triclinic C6H6Cl6FeO9Ru2 [P-1, no. 2], at 1.5 GPa | DFT-HSE06 | net magnetization: 0.13 μB/atom
NbPt3S8 [C2/m] | MACE-MPA-0 (machine-learned potential) (remark: doubtful: it includes the strain energy of another functional's geometry) | E_f: -0.44 eV/atom
hexagonal C2Hf3ScTe2 [P-6m2, no. 187] | DFT-r2SCAN | E_f: -1.01 eV/atom
triclinic C6H12As2O8 [P-1, no. 2] | r2SCAN+D3(BJ) | E_f: -0.62 eV/atom
trigonal MoS8Se2Sn4 [P3m1, no. 156] | DFT-HSE06 | theoretical energy band gap: 0.00 eV
orthorhombic MgPb3S3Se [Pmmm, no. 47] | r2SCAN+rVV10 (remark: doubtful: it includes the strain energy of another functional's geometry) | E_f: -0.87 eV/atom
trigonal selenium, shear strain of +0.75% between the [0001] and [1-100] directions | PET-MAD-S 1.6+D3(BJ) (machine-learned potential) | E_strained − E_unstrained: 0.070 meV per atom | shearing stress: 0.113 GPa
monoclinic Li2S6SiY2 [Cc, no. 9] | SOGGA (remark: doubtful) | hole conductivity effective mass (directional harmonic mean): 1.203 m₀
rhombohedral bismuth(III) selenide [R-3m, no. 166], -0.5% uniaxial strain parallel to [11-20] | HSE06+D3 | theoretical energy band gap: 0.93 eV [expt.: unstrained Bi2Se3 (tetradymite, R-3m): band gap = 0.27 eV (298 K)]
Ag3TlZrS4 [P-43m], +1% biaxial strain in the (001) plane | DFT-PBEsol | atomic volume: 26.3 Å3/atom
orthorhombic Si2TaTi3 [Fmm2, no. 42] | PET-OMat-S (machine-learned potential) | B_0: 157 GPa
trigonal palladium metaarsenate (PdAs2O6) [P-31m, no. 162], +1% equibiaxial strain in (10-10), other strain components zero | optB88-vdW | average DOS within approximately ±0.2 eV of the Fermi level: 0.449 states/eV per atom
hexagonal Al3Cu2Hf3Ir [P-62m, no. 189], at 12 GPa | DFT-PBEsol | reflectance R at λ = 589 nm: 52.75 % | real refractive index (589 nm): 3.174 | optical extinction coefficient at a wavelength of 589 nm: 3.074 | real refractive index (193 nm): 2.094 | optical extinction coefficient at a wavelength of 193 nm: 2.235
orthorhombic AsSbSiZn [I212121, no. 24] | vdW-DF3-opt2 | E_f: -0.03 eV/atom
orthorhombic Co3Ga [Immm, no. 71] | DFT-r2SCAN | net magnetization: 1.28 μB/atom
monoclinic As3PPb2Zn2 [C2, no. 5] | AM05 (remark: doubtful: it includes the strain energy of another functional's geometry) | E_f: 0.01 eV/atom
trigonal Cl6Mg2Pb [P-31m, no. 162], (0001) in-plane biaxial strain of -1.5% | DFT (LDA) (remark: doubtful) | hole conductivity effective mass (directional harmonic mean): 0.960 m₀
monoclinic AlAs4Ga2In [Pm, no. 6], +1.5% axial strain along [100] at fixed cross-section | PBE0@PBE | theoretical E_g (direct): 1.456 eV
CaBeAsH [P3m1], on the lattice of CaBePH | DFT-HSE06 | theoretical E_g (direct): 3.044 eV | G_Hill: 66.47 GPa | Hill-averaged Young's modulus: 159.8 GPa | elastic tensor component C11: 217.3 GPa | elastic tensor component C12: 57.44 GPa | elastic tensor component C13: 40.29 GPa
tetragonal O6Ru2V [P42/mnm, no. 136] | DFT-r2SCAN | atomic volume: 10.1 Å3/atom
CsNa2As [Fm-3m] | PBEsol+D3 | elastic tensor component C44: 0.83 GPa | Voigt-Reuss-Hill Poisson ratio ν_VRH: 0.404
gray arsenic | rVV10 | atomic volume: 23.8 Å3/atom [expt.: volume = 21.30 Å³/atom (4 K, diffraction)]
monoclinic FeSe2Tl [C2/m, no. 12], -1% uniaxial strain parallel to [010] | optB86b-vdW (remark: not the ground state; doubtful) | average DOS within approximately ±0.2 eV of the Fermi level: 0.670 states/eV per atom
monoclinic Al3Ga2N4P2Sc [Cm, no. 8], +2% equibiaxial strain in (001), other strain components zero | DFT-r2SCAN | theoretical energy band gap: 0.26 eV